r²SCAN run on trimolybdenum silicide (Fm-3m) (remark: without LO-TO splitting) finished: highest optical phonon frequency at Γ = 300 cm-1
GFN1-xTB (tight binding) run on carbon, two-dimensional structure, -0.5% in-plane uniaxial strain perpendicular to the shortest lattice vector (remark: doubtful: the k-mesh, or the interpolation on it, may be too coarse; without LO-TO splitting) finished: highest optical phonon frequency at Γ = 1530 cm-1
GFN1-xTB (tight binding) run on SnSiGe2 (P3m1) (remark: without LO-TO splitting) finished: highest optical phonon frequency at Γ = 378 cm-1
GGA-PBEsol run on aluminium diboride (P6/mmm), fixed MgB₂ cell (remark: without LO-TO splitting) finished: highest optical phonon frequency at Γ = 913 cm-1; vs experiment: unstrained AlB2 (hexagonal AlB2-type, P6/mmm): highest zone-centre phonon = 980 cm⁻¹ (Raman scattering)
GGA-PBE run on Sb2Se2Te, sheet (remark: without LO-TO splitting) finished: highest optical phonon frequency at Γ = 190 cm-1
PET-OMat-S (machine-learned potential) run on TaMoC₂ (P-6m2) (remark: without LO-TO splitting) finished: highest optical phonon frequency at Γ = 652 cm-1
MACE-MPA-0 (machine-learned potential) run on BaSrZrRuO₆ (Pmmm) (remark: without LO-TO splitting) finished: highest optical phonon frequency at Γ = 714 cm-1
PET-MAD-S 1.6 (machine-learned potential) run on Hf₃TaNb₂C₆ (P-3m1) (remark: without LO-TO splitting) finished: highest optical phonon frequency at Γ = 692 cm-1
rev-vdW-DF2 run on MgLu (Pm-3m) (remark: without LO-TO splitting) finished: highest optical phonon frequency at Γ = 224 cm-1
SevenNet-l3i5 (machine-learned potential) run on CuScO2 (R3m), on the lattice of CuGaO2 (remark: without LO-TO splitting) finished: highest optical phonon frequency at Γ = 568 cm-1
PET-OMat-S (machine-learned potential) run on Y₃Sc₂InN₆ (Cm) (remark: without LO-TO splitting) finished: highest optical phonon frequency at Γ = 590 cm-1
SevenNet-l3i5 (machine-learned potential) run on HfSi₅C₅Sn (P3m1) (remark: without LO-TO splitting) finished: highest optical phonon frequency at Γ = 877 cm-1
PET-OMat-S (machine-learned potential) run on SrAuAs (P63/mmc), +3% biaxial strain in the (10-10) plane (remark: without LO-TO splitting) finished: highest optical phonon frequency at Γ = 146 cm-1
r²SCAN run on tetragonal platinum monosulfide (remark: without LO-TO splitting) finished: highest optical phonon frequency at Γ = 474 cm-1
PET-MAD-S 1.6 (machine-learned potential) run on wurtzite Si₀.₅Ge₀.₅ (remark: without LO-TO splitting) finished: highest optical phonon frequency at Γ = 413 cm-1; vs experiment: Si0.5Ge0.5 (diamond-type random alloy, Fd-3m): highest zone-centre phonon = 490 cm⁻¹ (film, 300 K, Raman scattering)
GGA-PBEsol run on germanium carbide (P6₃mc), fixed SiC cell (remark: without LO-TO splitting) finished: highest optical phonon frequency at Γ = 901 cm-1
GFN1-xTB (tight binding) run on ordered In₀.₅Ga₀.₅P₀.₅As₀.₅ (P-4m2), +0.75% isotropic strain within the (001) plane (remark: without LO-TO splitting) finished: highest optical phonon frequency at Γ = 345 cm-1
MACE-MPA-0 (machine-learned potential) run on ordered Hf₀.₂₅Zr₀.₇₅Se₂ (P-4m2) (remark: without LO-TO splitting) finished: highest optical phonon frequency at Γ = 205 cm-1
PET-OMAD-S (machine-learned potential) run on ordered Sn₀.₅Ge₀.₅ (P6₃/mmc) (remark: without LO-TO splitting) finished: highest optical phonon frequency at Γ = 140 cm-1
GGA-PBE run on tantalum(IV) sulfide, two-dimensional structure, strained -1.6% along both in-plane axes (remark: without LO-TO splitting) finished: highest optical phonon frequency at Γ = 390 cm-1
LDA run on NbNiSi (F-43m), P = 3 GPa (remark: without LO-TO splitting) finished: highest optical phonon frequency at Γ = 323 cm-1
PET-OMat-S (machine-learned potential) run on TaSi₂C₃ (P3m1) (remark: without LO-TO splitting) finished: highest optical phonon frequency at Γ = 831 cm-1
GGA-PBE run on rhombohedral barium titanium oxide, +2% isotropic strain within the (0001) plane (remark: without LO-TO splitting) finished: highest optical phonon frequency at Γ = 543 cm-1; vs experiment: unstrained BaTiO3 (R3m): highest zone-centre phonon = 522 cm⁻¹ (single crystal, Raman scattering)
WC run on LiInSe2 (P-4m2) (remark: without LO-TO splitting) finished: highest optical phonon frequency at Γ = 356 cm-1
AM05 run on rocksalt zirconium mononitride, +1.5% isotropic strain within the (001) plane (remark: without LO-TO splitting) finished: highest optical phonon frequency at Γ = 512 cm-1
MACE-MPA-0 (machine-learned potential) run on ordered Hf₀.₅Zr₀.₅S₂, two-dimensional structure (remark: without LO-TO splitting) finished: highest optical phonon frequency at Γ = 313 cm-1
PET-MAD-S 1.6 (machine-learned potential) run on ordered W₀.₅Mo₀.₅N (P6₃/mmc) (remark: without LO-TO splitting) finished: highest optical phonon frequency at Γ = 518 cm-1
rigid-ion Morse (force field) run on ordered Sn₀.₂₅Ge₀.₂₅Si₀.₅O₂ (Pm) (remark: without LO-TO splitting) finished: highest optical phonon frequency at Γ = 969 cm-1
GFN1-xTB (tight binding) run on rocksalt titanium mononitride (Fm-3m), +3% isotropic strain within the (110) plane (remark: without LO-TO splitting) finished: highest optical phonon frequency at Γ = 276 cm-1
GGA-PBE run on rock-salt LaTe (Fm-3m) (remark: without LO-TO splitting) finished: highest optical phonon frequency at Γ = 146 cm-1
MACE-MPA-0 (machine-learned potential) run on ordered Sc₀.₅In₀.₅N (R-3m), +2% biaxial strain parallel to (0001), zero out-of-plane strain (remark: without LO-TO splitting) finished: highest optical phonon frequency at Γ = 531 cm-1
MACE-MPA-0 (machine-learned potential) run on Re₃P (I-42m) (remark: without LO-TO splitting) finished: highest optical phonon frequency at Γ = 453 cm-1